Crystal & Space group & System & Functional & Volume [Å³/atom] & experiment \\
\hline
CZTS (Cu₂ZnSnS₄) & #121 & - & AM05 & 19.6 & Cu2ZnSnS4 (I-4): volume = 20.02 Å³/atom (293 K, diffraction) \\
ordered Mg₀.₂₅Cd₀.₇₅Te₀.₂₅S₀.₅Se₀.₂₅ & #6 & - & DFT-LDA & 26.7 & - \\
ordered Ca₂NCl₀.₅I₀.₅ & #166 & (112̄0)-plane biaxial strain: -1.2% & DFT (r2SCAN) & 20.5 & - \\
ordered In₀.₃₇₅Ga₀.₆₂₅P & #160 & - & DFT (r2SCAN) & 22.3 & - \\
ordered W₀.₅Mo₀.₅Se₂ & #8 & - & optPBE-vdW & 21.7 & - \\
Mg3ZnGa2Al3 & P-62m & - & vdW-DF3-opt1 & 17.9 & - \\
zinc silicon nitride (ZnSiN₂) & #166 & +2.4% [0001] uniaxial strain & DFT (PBEsol) & 8.7 & - \\
Mg₃Ir₂RhIn₃ & #189 & - & DFT (PBEsol) & 17.2 & - \\
AlInGaBAs4 & Pm & - & PET-OMAD-S (machine-learned potential) & 21.4 & - \\
Ta₃W₃Li₄ & #38 & - & DFT (r2SCAN) & 16.8 & - \\
SrSnSeO₆ & #149 & - & r²SCAN+D3(BJ) & 13.5 & - \\
GaB₄As₄Sb & #44 & - & r²SCAN+SOC & 16.2 & - \\
SrHOI & #186 & under 6 GPa & DFT-LDA & 18.7 & - \\
Ba4Pt2ZnCuSb4 & Imm2 & -1% uniaxial strain along [001] & DFT (PBEsol) & 28.8 & - \\
Si & Ia-3 & +1.5% uniaxial strain along [001] & DFT (PBEsol) & 18.1 & unstrained Si (Ia-3): volume = 18.26 Å³/atom (diffraction) \\
Cd3HgSeTe3 & R3m & - & DFT (r2SCAN) & 33.7 & - \\